We ran SCAN on HfSe4Zr (P-4m2) and found that its cell volume per atom is 23.7 Å³/atom.
We ran DFT-PBEsol on ClFeO3Sr2 (P4/nmm) (uniaxial strain ε = +1.5% along [110]) and found that its cell length a is 3.904 Å, its unit-cell parameter c is 14.20 Å, its theoretical density is 4.827 g/cm³, its average nearest-neighbor distance is 2.243 Å, its shortest center-to-vertex distance in the Fe coordination polyhedron is 1.898 Å and its longest Fe–neighbour distance in the first coordination sphere is 1.975 Å. As measured, unstrained ClFeO3Sr2 (P4/nmm) has a = 3.92, c = 14.297 Å.
When tungsten triselenide (P4/nmm) is calculated with GFN1-xTB (tight binding) (remark: doubtful: it relaxed to a cell whose proportions differ from the given one's by over 8%), the D(E) averaged from about 0.2 eV below to about 0.2 eV above EF is 0.199 states/eV per atom.
We ran PBE0@PBE on AlGaIn2O6 (R3) (-3% equibiaxial strain in (0001), other strain components zero) and found that its calculated electronic band gap is 4.66 eV.
When AgS2Sc (R3m) is calculated with DFT-PBEsol, the cell volume per atom is 20.1 Å³/atom.
We ran DFT-PBEsol on Pd2Pt3 (I4/mmm) and found that its D(E) averaged from about 0.2 eV below to about 0.2 eV above EF is 1.993 states/eV per atom.
We ran DFT-PBE on Cd2SSe (P3m1) (uniaxial strain ε = +2% along [0001]) (remark: without LO-TO splitting) and found that its highest-frequency Γ mode without LO–TO splitting is 242 cm⁻¹.
We ran PBE+D3(BJ) on PbSb2Sn (R3m) (at p = 2 GPa) and found that its relative volume variation is -6.762 %.
We ran DFT (LDA) on Au2Cu2InBi (I4mm) (remark: doubtful: it includes the strain energy of another functional's geometry) and found that its formation enthalpy is -0.05 eV/atom.
We ran DFT-PBEsol on Ce2SnO6 (P-3m1) (remark: without LO-TO splitting) and found that its highest-frequency Γ mode without LO–TO splitting is 508 cm⁻¹.
We ran DFT (LDA) on BiClNb (P3m1) and found that its D(E) averaged from about 0.2 eV below to about 0.2 eV above EF is 0.572 states/eV per atom and its mean carrier speed at the Fermi energy is 4.236 10⁵ m/s.
When Pb3Se4Sn (P4/mmm) (uniaxial strain ε = +0.8% along [110]) is calculated with hybrid DFT (HSE06), the calculated electronic band gap is 0.39 eV.
When Na2H3CO4F (P21/m) (ε_biax = -2% in the (010) plane) is calculated with DFT (r2SCAN) (remark: doubtful), the hole effective mass mh* harmonically averaged over directions is 5.164 mₑ.
When LaO3Sc (R32) is calculated with DFT (LDA), the calculated direct band gap is 3.916 eV. In the lab, LaO3Sc (Pnma) shows a band gap of 6.0 eV (onset of optical conductivity).
We ran DFT-PBEsol on AgKO (I4/mmm) and found that its hole effective mass mh* harmonically averaged over directions is 3.018 mₑ.
We ran PBE+D3(BJ) on HfSTe (R3m) and found that its D(E) averaged from about 0.2 eV below to about 0.2 eV above EF is 0.352 states/eV per atom, its mean carrier speed at the Fermi energy is 2.090 10⁵ m/s, its G_Hill is 12.11 GPa, its polycrystalline Young's modulus (Hill) is 32.36 GPa, its C11 is 75.63 GPa and its C12 is 45.39 GPa.
We ran vdW-DF2 on Ba3O9Ti2Zr (P4mm) (remark: doubtful) and found that its hole effective mass mh* harmonically averaged over directions is 1.299 mₑ.
When gray tin (tin) is calculated with DFT (r2SCAN), the bulk modulus B is 44 GPa. As measured, Sn (Fd-3m) has a bulk modulus of 42.6 GPa (α (diamond cubic)).
When Al2GaIn3Sb6 (P-4m2) is calculated with PW91 (remark: doubtful: the gap is so narrow that the bands may be inverted), the effective mass of electrons is 0.02 mₑ.
We ran DFT-PBEsol on zinc-blende GaAs (F-43m) and found that its bulk modulus B is 69 GPa. In experiments on it, the bulk modulus is 75.3 GPa (293 K).
When aluminum phosphide (R-3m) is calculated with PBE+D3(BJ), the calculated direct band gap is 0.717 eV. Measurements on AlP (zincblende, F-43m) find a smallest direct gap of 3.62 eV (300 K, excitonic gap, photoluminescence).
When a 2D form of hafnium trisulfide (biaxially strained in plane by +0.8%) is calculated with hybrid DFT (HSE06), the CBM depth below vacuum is 4.51 eV.
We ran DFT (r2SCAN) on CoF7Li2V (Imma) and found that its maximum local spin moment is 2.760 μB.
We ran DFT-PBEsol on γ-N3Nb4 (I4/mmm) (ε_biax = +1% in the (001) plane) and found that its D(E) averaged from about 0.2 eV below to about 0.2 eV above EF is 0.404 states/eV per atom, its strain energy is 4.916 meV per atom and its mean in-plane normal stress in the tension-positive convention is 6.833 GPa.